DFT results

ScInGaN3 in P3m1, no. 156 by AM05 -> mean electron effective mass 0.37 electron masses
zinc-blende ZnS in F-43m, +1.6% uniaxial strain along [001] by Stillinger-Weber (force field) (remark: without LO-TO splitting) -> highest zone-center phonon frequency 472 cm⁻¹ [experimental value: unstrained ZnS (F-43m): highest zone-centre phonon = 278 cm⁻¹ (at 16 K, by Raman scattering)]
CdPtGe2O4 in Cm by PBE -> theoretical band gap 0.00 eV
MnFe4Pd5 in P2/m, no. 10, at the lattice parameters of MnFe4Ni5 by r²SCAN+rVV10 -> density of states within about 0.2 eV of the Fermi level 0.491 states/eV per atom, spin polarisation near the Fermi level -40.34 %, largest spin moment on one atom 3.289 μB